DFT results

When CdNi2F9 in No. 1 is calculated with r2SCAN+U, the density is 4.68 g cm⁻³ and the energy relative to competing phases is 66 meV atom⁻¹.
We ran HSE06 on Sr2AuO2I in No. 166 and found that its calculated smallest direct band-gap energy Eg,dir is 3.72 eV.
When GdCoSi3 in No. 107 is calculated with r2SCAN, the calculated energy band gap is 0.00 eV.
We ran r2SCAN on KEuSi2O6 in No. 123 and found that its largest atomic magnetic moment is 6.03 Bohr magnetons and its volume magnetization μ0M is 0.00 T.
When KCrF3 in I4/mcm is calculated with r2SCAN, the magnetization M is 0.00 μ_B/atom.
We ran r2SCAN on K4Al6O11 in No. 146 and found that its density is 3.30 g cm⁻³ and its cohesion energy is 5.54 eV/atom.
When MgPdO2(OH)2 in No. 6 is calculated with HSE06+D3, the volume per atom is 8.1 Å³/atom.
We ran PBE on Ba2GaGeN in No. 11 and found that its volume per atom is 27.4 Å³/atom. Measurements on it find a volume of 26.90 Å³/atom (diffraction).